We ran LDA on IrNiGaBi (Pmn21) and found that its calculated bandgap energy is 0.00 eV. When a neutral Te vacancy (site 1 of 3) in Sb2As2Se3Te3 (Cm) (30-atom cell) is calculated with PBE+D3(BJ), the avg. 1NN radial relaxation around the defect (+ outward, − inward) is -0.048 angstrom and the maximum displacement of a host atom from its unrelaxed position is 0.212 angstrom. We ran PBE on PdNi2 (Immm, #71) and found that its DOS within ~0.2 eV of EF is 1.667 states/eV per atom, its mean Fermi velocity ⟨vF⟩ is 2.346 10⁵ m/s, its electron spin polarization in an energy window around EF is -81.94 % and its max. atomic spin moment ms is 0.749 μ_B. We ran RPBE on the Mg2Si (110) surface (Fm-3m, #225) (6.7 Å thick) (remark: doubtful) and found that its vacuum work function is 3.99 eV. We ran PBE on the orthorhombic NiGe (001) surface (Pnma, #62) (5.7 Å thick) and found that its DOS within ~0.2 eV of EF is 0.553 states/eV per atom. We ran PBE on Mg3Cd3Se4S2 (Cm, #8) and found that its calculated bandgap energy is 1.49 eV. We ran r2SCAN on NaCl-type ScC and found that its DOS within ~0.4 eV of EF is 0.671 states/eV per atom. We ran HSE06@PBE on a two-dimensional (2D) nanosheet of BN (P-6m2, #187) (4-layer-thick film) (remark: doubtful) and found that its electron affinity χ is 1.04 eV. As measured, BN (cubic, F-43m) has an electron affinity of -0.3 eV. When the (10-10) surface of WN (P63mc) (5.0 Å film) is calculated with r2SCAN, the vacuum work function is 4.89 eV. In experiments on WN (phase not stated), the work function is 5 eV (capacitor top electrode material). When cubic Rb2SnI6 is calculated with PBEsol+D3(BJ), the average volume per atom is 37.9 Å3/atom. Experiment gives it a volume of 43.36 Å³/atom (diffraction). We ran PBE on Cu substituting for Co in C15 TaCo2 (Fd-3m) (1 in 16) (remark: doubtful) and found that its cell spin magnetic moment is 2.915 μ_B. We ran r2SCAN on WC-type TaAs ((0001) biaxial strain, ε∥ = +1.5%) and found that its DOS within ~0.4 eV of EF is 0.179 states/eV per atom. We ran r2SCAN on Cd4Hg4SSeTe6 (Pmm2) and found that its average volume per atom is 33.3 Å3/atom. We ran r2SCAN on the hcp Pd (10-10) surface (14.1 Å thick) (remark: doubtful: it includes the strain energy of another functional's geometry) and found that its γ_surf is 1.55 J m⁻². In the lab, Pd (fcc, Fm-3m) shows a mean surface energy of 2.1 J/m². We ran PBEsol on the (11-20) surface of AgInTe2 (R3m) (9.2 Å film) and found that its γ_surf is 0.22 J m⁻². When the ZrTiNbN3 (010) surface (Imm2, #44) (6.6 Å thick) is calculated with rev-vdW-DF2, the vacuum work function is 2.92 eV.